DFT results

PBE gives KBiHf2O6 (Pmm2) (remark: doubtful: it includes the strain energy of another functional's geometry) an energy of formation of -2.67 eV per atom.
PBEsol gives MnNi2 (I4/mmm) (remark: not the ground state) an energy of formation of 0.00 eV per atom.
LAK predicts that Mg3Cd3Zn2O8 (Pmm2) (remark: doubtful: it includes the strain energy of another functional's geometry) has an energy of formation of -1.99 eV per atom.
PBE predicts that NiFe (R-3m) has an energy of formation of 0.01 eV per atom.
r2SCAN+rVV10 gives MnFe4Pt5 (P2/m) (remark: not the ground state; doubtful: it includes the strain energy of another functional's geometry) an energy of formation of -0.38 eV per atom.
LDA gives Zr3Co3GeSi2 (P-6) an energy of formation of -0.86 eV per atom.
optB88-vdW gives SnSi11 (R3) (remark: doubtful: it includes the strain energy of another functional's geometry) an energy of formation of 0.07 eV per atom.
PBE+U predicts that Ca3HoMn4O12 (Pm) has an energy of formation of -2.66 eV per atom.
r²SCAN predicts that Li6CSe (P-6m2) (remark: doubtful: it includes the strain energy of another functional's geometry) has an energy of formation of -0.31 eV per atom.
In experiments on Si3N4 (P63), the formation enthalpy is -1.226 eV/atom (powder, 298.15 K, fluorine combustion calorimetry). revPBE+D3(BJ) gives willemite-II Si3N4 (I-43d) (remark: doubtful: it includes the strain energy of another functional's geometry) an energy of formation of -1.12 eV per atom.
PBE gives titanium orthosilicate (TiSiO4) (Cmmm) an energy of formation of -2.78 eV per atom.
LDA predicts that K2NiF4-type Sr2VO4 (remark: doubtful: it includes the strain energy of another functional's geometry) has an energy of formation of -3.17 eV per atom.